DFT results

Crystal	Space group	System	Theory	Remark	Result	experimental value
TiWCN	Pmm2	-	PET-MAD-S 1.6 (machine-learned potential)	-	formation energy -0.8 eV atom⁻¹	-
altaite (lead monotelluride)	-	-	r2SCAN meta-GGA	-	polycrystalline P-wave velocity 3.117 km/s; v_t (polycrystal) 1.821 km/s; θ_D from the mean sound velocity 184.3 K	longitudinal speed of sound 2900 m/s (NaCl type), transverse speed of sound 1610 m/s (300 K, ultrasonic pulse-echo), Debye temperature 136 K (from elastic constants, ultrasonic wave velocity)
Ni4SiGe3	Pm	+2% biaxial strain in the (001) plane	DFT (PBE)	-	longest Ge–X distance (X = first-shell neighbor) 2.905 Å; strain component in the direction normal to (001) -2.199 %	-
CaPb3	Pm-3m	-	PET-OMAD-S (machine-learned potential)	-	V/N 29 A^3/atom	volume 29.25 Å³/atom (diffraction)
Li2VNbO6 (lithium vanadium niobium oxide)	Fm-3m	-	revTPSS	doubtful	hole effective mass (harmonic mean over directions) 1.629 m_e	-
ZrSn3C4 (zirconium tin carbide)	Pm	at 3 GPa	PET-OMat-S (machine-learned potential)	-	V/N 16 A^3/atom	-
AlB3N4	P3m1	-1% biaxial strain in the (11-20) plane	DFT (PBE)	-	a-axis lattice constant 2.688 Å; lattice parameter c 8.887 Å; calculated density 3.423 g cm⁻³; average nearest-neighbor distance 1.577 Å; minimum distance from N to its nearest neighbors 1.515 Å; longest N–X distance (X = first-shell neighbor) 1.651 Å	-
In2Al3As5	R3m	+3% biaxial strain in the (0001) plane	DFT-LDA	-	strain component in the direction normal to (0001) -1.642 %	-
SnSiGe2	P3m1	-1.5% biaxial strain in the (0001) plane	GFN1-xTB (tight binding)	-	strain energy E_s 3.600 meV atom⁻¹; mean biaxial stress (tension positive) -1.627 GPa	-
SrCaZr2O6 (strontium calcium zirconium oxide)	Fm-3m	-	r2SCAN meta-GGA	doubtful	hole effective mass (harmonic mean over directions) 1.282 m_e	-
Hg5Se4Te	I-4m2	-1% uniaxial strain along [001]	MACE-MPA-0 (machine-learned potential)	-	strain energy E_s 0.183 meV atom⁻¹; uniaxial stress (tension positive) -0.179 GPa	-
Na2TiMoO6 (sodium titanium molybdenum oxide)	R3	+1.5% biaxial strain in the (0001) plane	PET-OMAD-S (machine-learned potential)	-	V/N 12 A^3/atom	-
cubic SrF2	Fm-3m	+2.4% biaxial strain in the (110) plane	DFT (PBEsol)	without LO-TO splitting	top zone-centre optical mode 282 cm^-1	unstrained SrF2 (fluorite, Fm-3m): highest zone-centre phonon 383 cm⁻¹ (300 K)
MgBi2TiS6 (magnesium bismuth titanium sulfide)	R3	-	PET-OMat-S (machine-learned potential)	without LO-TO splitting	top zone-centre optical mode 334 cm^-1	-
Al8AsPSb6	Amm2	+1.8% shear strain between [001] and [100]	r2SCAN meta-GGA	-	strain energy E_s 1.246 meV atom⁻¹; tangential stress 0.810 GPa	-
IrPt3	P4/mmm	-	DFT (PBE)	-	a-axis lattice constant 2.793 Å; lattice parameter c 7.870 Å; calculated density 21.03 g cm⁻³; average nearest-neighbor distance 2.755 Å; minimum distance from Pt to its nearest neighbors 2.743 Å; longest Pt–X distance (X = first-shell neighbor) 2.834 Å	-
Ge3Sn3N8	P-6	-	PET-OMAD-S (machine-learned potential)	-	minimum optical phonon frequency ω_min at the Γ point (imaginary modes negative) -111.6 cm^-1	-
tin(II) oxide	-	2D sheet	vdW-DF-cx	without LO-TO splitting	top zone-centre optical mode 585 cm^-1	-
In4PAs2Sb	R3m	-	vdW-DF-cx	-	formation energy -0.1 eV atom⁻¹	-
In4BAs2Sb3	Cm	-	DFT (PBEsol)	-	formation energy 0.1 eV atom⁻¹	-
AuNi3Ag2Sn2	Pmm2	-	DFT (PBE)	-	calculated density 10.71 g cm⁻³; average nearest-neighbor distance 2.710 Å; a-axis lattice constant 4.265 Å; unit-cell parameter b 4.269 Å; lattice parameter c 7.036 Å; mean bond length between the Au site and its 12 nearest neighbours 2.845 Å	-
NaCuS (sodium copper sulfide)	P4/nmm	+3% biaxial strain in the (001) plane	DFT-LDA	-	electron effective mass 0.11 m_e	-
CdHgZn2S4	P3m1	-	Stillinger-Weber (force field)	-	C44 27.42 GPa	-
K2ClBr	R-3m	-1% biaxial strain in the (0001) plane	vdW-DF2	-	strain energy E_s 0.518 meV atom⁻¹; mean biaxial stress (tension positive) -0.247 GPa	-
Cu4BiAs (copper bismuth arsenide)	P4mm	-	PBE+D3(BJ)	-	electronic DOS in a window of about ±0.2 eV centered on the Fermi energy 0.329 states/eV per atom	-
Rb2FBr	P4/mbm	at 2 GPa	DFT (PBE)	-	a-axis lattice constant 7.750 Å; lattice parameter c 3.832 Å; calculated density 3.894 g cm⁻³; average nearest-neighbor distance 2.897 Å; minimum distance from F to its nearest neighbors 2.715 Å; longest F–X distance (X = first-shell neighbor) 2.715 Å	-
Cu2InAlO4 (copper indium aluminum oxide)	P2/m	-	HSE06 hybrid DFT	-	calculated smallest valence-to-conduction band gap at the same k-point 2.669 eV	-
AsSbSTe2	-	2D sheet, +1.6% biaxial strain in its plane	RPBE	doubtful	IP 5.7 eV	-
cubic strontium titanium oxide	Pm-3m	-1% uniaxial strain along [110]	DFT (PBEsol)	without LO-TO splitting	top zone-centre optical mode 548 cm^-1	unstrained SrTiO3 (cubic perovskite, Pm-3m): highest zone-centre phonon 546 cm⁻¹ (earlier experimental reports)
AlB5Sb6	P-6m2	-	r2SCAN+rVV10	-	calculated E_gap 0.0 eV	-
BaSnTe2	R-3m	on the lattice of BaHgTe2	DFT (PBEsol)	-	average nearest-neighbor distance 3.213 Å; mean bond length between the Sn site and its 6 nearest neighbours 3.162 Å	-
ScNbN2O	Cmmm	-	DFT (PBE)	without LO-TO splitting	top zone-centre optical mode 829 cm^-1	-